Calculated properties

According to WC, Ga3PAs2 [Pmm2] has a calculated electronic band gap of 0.8 eV.

According to PBE0@PBE, Mg₄PCl₅ [P6̄2m] has a calculated electronic band gap of 4.4 eV.

When unstrained CdIn2Se4 (α, P-42m) is measured, the band gap is 1.55 eV (indirect, photoconductivity). At the GGA-PBE level, spinel CdIn2Se4 [Fd-3m] (+0.8% uniaxial strain along [111]) shows a calculated electronic band gap of 0.0 eV.

According to HSE06@PBE, a sheet of PbSn3O4 (+1.2% uniaxial strain along a shortest lattice vector) has a calculated electronic band gap of 3.3 eV.

Experiment gives Cd0.6Zn0.4Se (alloy, hexagonal wurtzite, P63mc) a band gap of 2.2 eV (film, 300 K, optical transmission). According to r²SCAN, Cd₃Zn₂Se₅ [R3m] has a calculated electronic band gap of 1.1 eV.

As measured, AlN (hexagonal) has a band gap of 6.2 eV (300 K, direct). According to LDA, AlN [P63/mmc] has a calculated electronic band gap of 1.8 eV.

According to GGA-PBEsol, SnSi₃O₈ [Cmmm] has a calculated electronic band gap of 2.9 eV.

At the GGA-PBE level, Pt₆ZnSn [P4/mmm] (uniaxial [001] strain of +2.4%, laterally clamped) shows a calculated electronic band gap of 0.0 eV.

According to GGA-PBE, InAl₂P₂As [P3m1] has a calculated electronic band gap of 0.8 eV.

In the lab, ZnGeN2 (Pna21) shows a band gap of 3.2 eV. According to GGA-PBEsol, β-NaFeO2-type zinc germanium nitride has a calculated electronic band gap of 1.6 eV.

At the GGA-PBEsol level, L12 TaRh₃ [Pm3̄m] shows a calculated electronic band gap of 0.0 eV.

At the GGA-PBE level, RbAgAu₆S₄ [Cm] (-2% strain applied along the [010] axis) shows a calculated electronic band gap of 1.0 eV.